Simulation summary

[DFT (PBE)] MnV (Pm3̄m): volume = 12 Å³/atom; vs lab value: volume = 12.19 Å³/atom (diffraction)
[PET-OMAD-S (machine-learned potential)] B3 BeTe: mean lattice thermal conductivity at 300 K = 88.39 W/(m K), mean lattice thermal conductivity at 300 K with a single isotope of each element = 168.9 W/(m K)
[DFT (PBEsol)] Nb3Au (Pm-3n): density = 11.40 g/cm³, mean distance to the nearest neighbour = 2.663 Å, lattice constant a = 5.174 Å, mean distance from the Au site to its 12 nearest neighbours = 2.892 Å; vs lab value: a = 5.203 Å (W3O type (cP8), polycrystal, X-ray diffraction)
[DFT (PBE)] Al₂NP (P3m1): formation energy = -0.7 eV/atom
[DFT (LDA)] Zn2TeSe (P-4m2): volume = 24 Å³/atom
[vdW-DF-cx] C₂HfSn (P4̄m2): bulk modulus = 136 GPa
[WC] wurtzite CGe, P = 1.5 GPa: theoretical smallest direct gap = 2.848 eV
[AM05] fcc Ba: volume = 51 Å³/atom; vs lab value: Ba (Im-3m): volume = 62.50 Å³/atom (5 K, diffraction)
[DFT (PBEsol)] As₂BGa (R3m), under uniaxial strain of +3% in the [0001] direction, other dimensions fixed: mean distance to the nearest neighbour = 2.203 Å, shortest distance from B to its first shell of neighbours = 2.100 Å, longest distance from B to its first shell of neighbours = 2.234 Å
[PET-OMAD-S (machine-learned potential)] Heusler Au₂InTi: volume = 18 Å³/atom; vs lab value: volume = 17.38 Å³/atom (diffraction)
[DFT (LDA)] AsIn₄P₃ (P4̄m2) (remark: doubtful: the gap is so narrow that the bands may be crossed or inverted): theoretical band gap = 0.1 eV
[HSE06@PBE] BGaNP (P3m1), (0001)-plane biaxial strain: +2.4%: theoretical smallest direct gap = 1.198 eV
[SCAN] Br₄LiNa₃ (Pm3̄m): mean electron effective mass = 0.34 m_e
[PET-MAD-S 1.6+D3(BJ) (machine-learned potential)] BiCsK₂ (Fm3̄m): formation energy = -0.6 eV/atom
[DFT (r2SCAN)] WIr2Ti (P4/mmm): elastic constant C13 = 205.9 GPa, elastic constant C33 = 468.9 GPa, elastic constant C44 = 122.6 GPa, Drude plasma energy (mean over directions) = 6.540 eV, Drude plasma energy (in the basal plane) = 6.694 eV, Drude plasma energy (along c) = 6.221 eV
[DFT (r2SCAN)] CHfSiZr (P4/mmm): bulk modulus = 157 GPa
[DFT (PBEsol)] NiAs-type PdSb, (0001)-plane biaxial strain: +3%: resistivity from phonons at 300 K (in the basal plane) = 15.54 μΩ cm, resistivity from phonons at 300 K (along c) = 20.47 μΩ cm, electron-phonon coupling constant λ = 0.642, electrons' mean free path at 300 K = 6.494 nm
[PET-OMAD-S (machine-learned potential)] α-KHF2 (I4/mcm), at 4 GPa: bulk modulus = 49 GPa; vs lab value: KHF2 (I4/mcm) at ambient pressure: bulk modulus = 25.1 GPa (powder)
[MACE-MPA-0 (machine-learned potential)] Al₂GaN₃ (Immm) (remark: without LO-TO splitting): highest zone-center phonon frequency = 630 cm-1
[DFT (PBEsol)] zinc-blende GaP, (111)-plane biaxial strain: -3%: static dielectric constant = 12; vs lab value: unstrained GaP (zincblende, F-43m): static permittivity = 11.1 (300 K)
[DFT (PBEsol)] AlN₂Sc (R3m), under uniaxial strain of +1% in the [11̄00] direction, other dimensions fixed (remark: doubtful): hole mass (harmonic mean over directions) = 2.159 m_e
[DFT (PBEsol)] fluorite-type Ga₂Pt (Fm3̄m): lattice constant a = 5.919 Å, density = 10.71 g/cm³, mean distance to the nearest neighbour = 2.563 Å, shortest distance from Ga to its first shell of neighbours = 2.563 Å, longest distance from Ga to its first shell of neighbours = 2.563 Å; vs lab value: a = 5.92 Å (fluorite, 298 K)
[DFT (PBEsol)] AgCuGe₂ (P3̄m1): density of states within about 0.2 eV of the Fermi level = 0.354 states/eV per atom, mean Fermi velocity = 9.181 10⁵ m/s, shear modulus (Hill average) = 27.75 GPa, Young's modulus (Hill average) = 75.75 GPa, elastic constant C11 = 124.6 GPa, elastic constant C12 = 88.63 GPa
[DFT (LDA)] IrNiRu₂ (P3m1): density of states within about 0.2 eV of the Fermi level = 0.968 states/eV per atom, mean Fermi velocity = 4.068 10⁵ m/s